Calculated properties

* CaSn2Te3 (P-3m1), +1% biaxial strain in the (0001) plane: PBEsol volume 31.7 Å³/atom
* hexagonal Ba6AlBiSb (#174): PBEsol volume 41.2 Å³/atom
* monoclinic C5H5Cl3Ti (#11), at 1 GPa: PET-OMat-S+D3(BJ) (machine-learned potential) volume 13.0 Å³/atom [experiment: C5H5Cl3Ti (P21/m) at ambient pressure: volume 14.71 Å³/atom (296 K, diffraction)]
* rhombohedral Al3B4N7 (#160), +1% uniaxial strain along [11-20]: r²SCAN volume 7.9 Å³/atom